First-principles data

When PoAlGaO4 (#119) is calculated with DSH, the theoretical direct gap E_g,dir is 3.258 eV.
We ran TM on MgZnO2 (#12) (uniaxial ε_[010] = -3%, ε_⊥ = 0) and found that its theoretical direct gap E_g,dir is 2.645 eV. In the lab, MgZnO2 (alloy, P63mc) shows a band gap of 4.5 eV (film).
We ran optB88-vdW on Ga3PAsSb (#20) (keeping the Al3PAsSb lattice) and found that its theoretical direct gap E_g,dir is 0.188 eV.
We ran HSE06 hybrid DFT on MgZrN2 (#166) (under biaxial strain of -2% in the (0001) plane) and found that its theoretical direct gap E_g,dir is 2.967 eV.
When SrAu2O2 (#141) is calculated with DFT (PBEsol), the theoretical direct gap E_g,dir is 1.213 eV.
When GeSb2Te4 (#160) (under biaxial strain of -1% in the (0001) plane) is calculated with HSE12s, the theoretical direct gap E_g,dir is 0.406 eV.
When 4H-SiC is calculated with HSE06 hybrid DFT, the theoretical direct gap E_g,dir is 4.405 eV. Measurements on SiC (cubic, F-43m) find a smallest direct gap of 6.0 eV (300 K).
We ran DD-RSH-CAM on InAlPAs (#25) and found that its theoretical direct gap E_g,dir is 1.859 eV.
We ran GLLB-SC on RuIn3 (#136) ([001], [110] shear strain component = +3.6%) and found that its theoretical direct gap E_g,dir is 0.806 eV.
We ran HLE16 on Ca4H6BrCl (#12) ((010) biaxial strain, ε_∥ = +1.5%, ε_⊥ = 0) and found that its theoretical direct gap E_g,dir is 2.266 eV.
When BaLaS2F (#129) ((100) biaxial strain, ε_∥ = +1%, ε_⊥ = 0) is calculated with optB86b-vdW, the theoretical direct gap E_g,dir is 0.645 eV.
We ran HSEsol on NaInS2 (#166) and found that its theoretical direct gap E_g,dir is 2.979 eV.
When Ge3O4 (#14) is calculated with optB88-vdW, the theoretical direct gap E_g,dir is 3.087 eV.
We ran HSE06 hybrid DFT on CdZn2HgSeTe3 (#8) (under biaxial strain of +1% in the (001) plane) and found that its theoretical direct gap E_g,dir is 1.137 eV, its energy difference ΔE with respect to the unstrained lattice is 0.999 meV atom⁻¹ and its mean in-plane stress σ_∥ (positive = tensile) is 0.521 GPa.
We ran LC-ωPBE+SOC on Sn4SSe3 (#166) (-3.6% uniaxial deformation along [1-100]) (remark: doubtful: the cells may be in different spin or electronic states, so their differences needn't come from the stated change) and found that its theoretical direct gap E_g,dir is 0.426 eV, its energy difference ΔE with respect to the unstrained lattice is 12.11 meV atom⁻¹ and its uniaxial stress (tension positive) is -2.410 GPa. When unstrained Sn4SSe3 (alloy, Pnma) is measured, the band gap is 0.94 eV (300 K).
When SrHfNiAs2 (I-4m2) is calculated with HSE06 hybrid DFT, the theoretical direct gap E_g,dir is 0.724 eV.